PBE gives monoclinic NiPdPt2Co2 [C2/m] ((001)-plane biaxial strain: -1%) an atomic volume of 13.2 Å³/atom.
HSE06 gives monoclinic TiZrHf2O8 [Cm] a calculated lowest direct band-gap energy E_dir of 4.635 eV.
MACE-MPA-0 (machine-learned potential) predicts that tetragonal NbO2Br [P4/mmm] has an atomic volume of 20.5 Å³/atom.
MACE-MPA-0+D3(BJ) (machine-learned potential) gives tetragonal AlGa2As3 [P-4m2] (P-4m2 ordering, 22% unlike pairs) an E_f of -0.36 eV per atom.
When Ir (Fm-3m) at ambient pressure is measured, the band gap is 0 eV (a metal, no gap). RPBE predicts that fcc Ir [Fm-3m] (at 3 GPa) has a calculated bandgap energy of 0.00 eV.
Stillinger-Weber (force field) predicts that Hg2SeS [P-4m2] (-2.4% biaxial strain in the (100) plane) has an atomic volume of 25.9 Å³/atom.
GW (G₀W₀@PBE) predicts that hexagonal WSTe [P63mc] has a calculated bandgap energy of 0.89 eV.
PBEsol gives ZrVC2 [P4/mmm] (remark: without LO-TO splitting) a highest phonon wavenumber at q = 0 (without LO–TO splitting) of 738 cm^-1.